First-principles data

Rh8CoNi (space group P2/m, No. 10)
functional: GGA-PBEsol
mean separation ⟨d⟩ between cobalt and its 12 closest neighbors: 2.602 Å
mean separation ⟨d⟩ between nickel and its 12 closest neighbors: 2.604 Å

ordered Bi2Se0.5Te2.5 (space group R-3m, No. 166), under uniaxial strain of +1.6% in the [1-100] direction
functional: LDA
strain energy Es: 1.390 meV/atom
uniaxial stress (tension positive): 0.876 GPa

ZnTe (space group P6422), +0.75% uniaxial strain along [0001]
functional: LAK
mean atomic volume: 27.6 Å^3/atom
experimental value: unstrained ZnTe (F-43m): volume = 28.08 Å³/atom (diffraction)

CuGa3As2Se2 (space group P-4m2), at 3 GPa
functional: SCAN0
mean atomic volume: 21.2 Å^3/atom

L12 VRh3, under uniaxial strain of -2.4% in the [001] direction
functional: LDA
DOS within ~0.2 eV of EF: 0.587 states/eV per atom
average Fermi velocity: 4.957 10⁵ m/s
strain energy Es: 8.075 meV/atom
uniaxial stress (tension positive): -8.371 GPa

MgDyAlPb2 (space group P3m1)
functional: LDA (VWN)
magnetization M: 0.93 Bohr magnetons per atom

Hf4Pt3NiGe4 (space group R3m, No. 160)
functional: GGA-PBEsol
lowest optical-branch frequency at the BZ center (negative for an imaginary mode): 49.67 1/cm
orientation-averaged phonon thermal conductivity at 300 K: 11.30 W/(m·K)
lattice thermal conductivity perpendicular to the c axis at 300 K: 12.67 W/(m·K)
c-axis component of the lattice thermal conductivity tensor at 300 K: 8.547 W/(m·K)
average κL at 300 K (isotopically pure): 11.47 W/(m·K)

ordered Sn1.5Si1.5Pb (space group P3m1, No. 156), +0.5% equibiaxial strain in (10-10)
functional: PBEsol+D3(BJ)
strain energy Es: 0.498 meV/atom
average in-plane stress (σxx + σyy)/2 (tensile > 0): 0.532 GPa

Si3CGe2 (space group I-4m2, No. 119)
functional: LDA
DOS within ~0.2 eV of EF: 0.061 states/eV per atom

WPt3Cu2 (space group P4/mmm)
functional: GGA-PBEsol
heat of formation: -0.22 eV per atom

HfSnO4 (space group Cmmm, No. 65), external pressure of 7.5 GPa
functional: PET-MAD-S 1.6+D3(BJ) (machine-learned potential)
lowest optical-branch frequency at the BZ center (negative for an imaginary mode): 85.32 1/cm
orientation-averaged phonon thermal conductivity at 300 K: 30.64 W/(m·K)
average κL at 300 K (isotopically pure): 31.19 W/(m·K)

BaMg2PtSi (space group I4mm, No. 107)
functional: HSE
mean atomic volume: 23.5 Å^3/atom

Ga2AlN3 (space group P3m1, No. 156), external pressure of 20 GPa
functional: r²SCAN
mean atomic volume: 10.2 Å^3/atom

La3YIn4O12 (space group Pm, No. 6)
functional: GGA-PBEsol
bulk modulus B: 155 GPa

ZrGa2 (space group P6/mmm, No. 191), +1.5% [0001]/[11-20] shear strain
functional: HSE
lowest optical-branch frequency at the BZ center (negative for an imaginary mode): 13.03 1/cm

zinc-blende GaAs (space group F-43m), +1.5% shear strain between [110] and [001]
functional: LDA
strain energy Es: 0.902 meV/atom
τ: 0.849 GPa

alpha-ZnP2 (space group P4_32_12, No. 96), under uniaxial strain of -2.25% in the [001] direction
functional: r²SCAN
strain energy Es: 3.370 meV/atom
uniaxial stress (tension positive): -2.415 GPa

CoB (space group Pnma, No. 62), +1.6% equibiaxial strain in (001)
functional: HLE17
theoretical energy band gap: 0.00 eV
experimental value: unstrained CoB (Pnma): band gap = 0 eV (a metal, no gap)

Tl2ZrF6 (space group P-3m1, No. 164), external pressure of 2.5 GPa
functional: TPSSh
theoretical energy band gap: 5.59 eV

ordered Hg0.75Zn0.25Se (space group R3m, No. 160), +1% equibiaxial strain in (11-20)
functional: r2SCAN+D4
mean atomic volume: 27.7 Å^3/atom

ordered Na0.5Li1.5SrS2 (space group Cm, No. 8)
functional: r²SCAN
static relative permittivity: 9.2

ZrTi2ZnIn2 (space group I4/mmm, No. 139)
functional: r2SCAN+SOC
heat of formation: -0.28 eV per atom

ordered Mg0.5Hg0.5Te (space group C2/m, No. 12)
functional: PET-MAD-S 1.6 (machine-learned potential)
mean atomic volume: 31.2 Å^3/atom

NbV5 (space group C2/m, No. 12)
functional: r²SCAN
mean atomic volume: 14.1 Å^3/atom

RuNi2AgAl4 (space group P4/mmm, No. 123)
functional: SevenNet-0 (machine-learned potential)
bulk modulus B: 156 GPa

Li3MoS3F3 (space group R3, No. 146)
functional: BEEF-vdW
hole conductivity effective mass (directional harmonic mean): 0.457 m_e

MgZn2Te3 (space group P31m)
functional: GGA-PBEsol
lowest optical-branch frequency at the BZ center (negative for an imaginary mode): 37.70 1/cm
orientation-averaged phonon thermal conductivity at 300 K: 7.802 W/(m·K)
lattice thermal conductivity perpendicular to the c axis at 300 K: 7.539 W/(m·K)
c-axis component of the lattice thermal conductivity tensor at 300 K: 8.330 W/(m·K)
average κL at 300 K (isotopically pure): 7.995 W/(m·K)

BiPSe3 (space group R3m, No. 160), external pressure of 3 GPa
functional: PET-OMat-S+D3(BJ) (machine-learned potential)
mean atomic volume: 22.5 Å^3/atom

NbTi5C6 (space group P-3m1), +3% uniaxial strain along [0001]
functional: r²SCAN
lowest optical-branch frequency at the BZ center (negative for an imaginary mode): 101.5 1/cm

CsNO3 (space group R3m, No. 160)
functional: GGA-PBEsol
conduction-band effective mass: 2.48 m_e

SrTaP2O8 (space group C2/m, No. 12), under biaxial strain of +2% in the (001) plane, other dimensions fixed
functional: r²SCAN
remark: without LO-TO splitting
ω_max(Γ): 1187 1/cm

Nb2SeS (space group Pmm2)
functional: GGA-PBEsol
DOS within ~0.4 eV of EF: 0.596 states/eV per atom
maximum zone-centre vibrational frequency of the computational cell: 373.3 1/cm
E_mix (ref. NbS and NbSe, both P-6m2): -9.169 meV/atom